Simulation summary

formula  space group  case  expt.  functional  result
Y2Be2SiO7  P-421m  -  -  DFT-r2SCAN  theoretical band-gap energy 5.91 eV
Be2 Tl1 Zr2(100) slab  P4/mbm  -  -  DFT-r2SCAN  work function Φ 3.48 eV
Ag2 Ge1 Hg1 S1 Te3  Cm  -  -  strained cells' stresses (r2SCAN)  longitudinal modulus used as AMSET input 47 GPa
Ba4 In6 O13  Iba2  -  -  AMSET without the carriers' screening of phonons (r2SCAN's bands fitted to HSE06's, with spin-orbit coupling)  p-type carrier mobility at 900 K computed with AMSET 4 cm2/V·s; maximum p-type power factor at 900 K from AMSET 2.0 μW/(cm K²); Seebeck coefficient calculated with AMSET at 900 K and a hole concentration of 10¹⁹ cm⁻³ 381 μV K⁻¹; figure of merit zT at 900 K and optimal hole doping, using an assumed value of κ$_l$ 0.16; hole drift mobility along the second-best axis at T = 900 K from AMSET 4 cm2/V·s; polar optical phonon scattering rate of holes in the pure crystal at 900 K 704.7 per ps
Ag1 Al1 Cd2 Te4  I$\bar{4}$2m  -  -  perturbation theory (r2SCAN)  high-frequency dielectric constant ε$_∞$ used in the AMSET calculation 7.5
S2 Te1 Zn3  Cc  -  -  Boltzmann equation in r2SCAN  relative coherence contribution to the lattice thermal conductivity at 300 K (BTE, r2SCAN) 1.07 %; r2SCAN anisotropy ratio (max/min) of the lattice thermal conductivity κ$_L$ at 300 K 1.17; minimum over directions of the r2SCAN lattice thermal conductivity (LTC) at 300 K 12.53 W/(m·K); mean phonon Γ/ω (r2SCAN, 300 K) 1.7 %; κ$_l$,avg (300 K, phonon BTE, r2SCAN) 13.52 W/(m·K)
La1 Mo1 O4  C2/c  -  -  r2SCAN+rVV10  magnetic moment per atom 0.00 μB/atom
LaAgOTe  P4/nmm  -  -  DFT-r2SCAN  largest eigenvalue of κ$_{lat}$ (r2SCAN, phonon BTE, T = 300 K) 1.73 W/(m·K)
Al1 Cu1 Hg2 S4  I$\bar{4}$  -  -  AMSET without the carriers' screening of phonons (r2SCAN's bands fitted to HSE06's, with spin-orbit coupling)  POP share of the total hole scattering rate at 600 K (pure crystal) 96 %; AMSET peak σS² along the most favorable axis divided by σS² along the least favorable axis at equal p-type doping and 600 K 1.1; p-type PF_max (AMSET, best axis, 600 K) 13.3 μW/(cm K²); AMSET electrical conductivity at 600 K for a hole concentration of 10¹⁹ cm⁻³ 7 S/cm; hole drift mobility μ computed using AMSET at a carrier density of 10¹⁹ cm⁻³ and 600 K 5 cm2/V·s
Sc4 Se3 Si1  I4/mmm  -  -  linear response in r2SCAN  r2SCAN electron-phonon coupling constant λ including any spin-orbit correction 0.28
CaZrSb  P4/nmm  -  -  DFT-r2SCAN  volume 26.8 Å³ per atom
Al1 F1 O4 Sr3  I4/mcm  -  -  DFT-HSE06  magnetic moment per atom 0.00 μB/atom
rock-salt LaO  -  -  -  r2SCAN with the coupling to phonons  linear specific heat coefficient at the r2SCAN level 5.20 mJ/(mol K²)
zinc-blende InP  -  -  electronic permittivity = 9.61  DFT-r2SCAN  ε$_∞$ (r2SCAN) 9.62
Sr2Nb2O7  Cmc21  -  band gap = 4.1 eV ((110) layered perovskite), density = 5.206 g/cm³ (from XRD lattice parameters)  DFT-HSE06  theoretical E$_g$ (direct) 4.41 eV; mass per unit volume 5.15 g cm⁻³; formation energy ΔE$_{cp}$ relative to the most competing phases -18 meV atom⁻¹
Al4 C5 Zr2  R$\bar{3}$m  -  -  DFT-r2SCAN  magnetic moment per atom 0.00 μB/atom
cubic Laves phase TaBe$_2$  -  -  density = 8.95 g/cm³ (given as specific gravity)  r2SCAN-L  mass per unit volume 9.59 g cm⁻³; total DOS at the Fermi energy 0.46 per eV per atom
Ba2 La1 Mn3 O7  Pmmm  -  -  DFT-r2SCAN  theoretical band-gap energy 0.00 eV
Ni2 Sc2 Zn1  P4/m  -  -  DFT-r2SCAN  modulus of rigidity (G) 36 GPa; Young's modulus E 97 GPa
Mg3 N4 Sn1 Sr1  Cm  -  -  r2SCANh  formation enthalpy -0.73 eV per atom
Ca1 Ga2 Ni1(010) slab  Cmcm  spin-restricted  -  DFT-r2SCAN  surface energy 0.89 J m⁻²
Cu2Al3  P-3m1  -  -  DFT-r2SCAN  width of the energy window where the principal components of Re ε differ in sign 0.00 eV; CIELAB chroma C*$_{ab}$ 2; L* value 80.5; red–green coordinate a* 1; b* -2; lowest principal plasma energy 5.80 eV
O1 Sc4  Cmm2  -  -  DFT-r2SCAN  volume 19.4 Å³ per atom
La2SiO5  P21/c  -  -  Boltzmann equation in r2SCAN  relative coherence contribution to the lattice thermal conductivity at 300 K (BTE, r2SCAN) 15.45 %; r2SCAN Boltzmann-transport lattice thermal conductivity anisotropy (highest/lowest direction) at 300 K 1.37; lattice thermal conductivity along the least conductive direction at 300 K (BTE, r2SCAN) 2.65 W/(m·K); mean phonon Γ/ω at 300 K (r2SCAN BTE) 2.59 %; r²SCAN-calculated mean κ$_{ph}$ at 300 K 3.1 W/(m·K)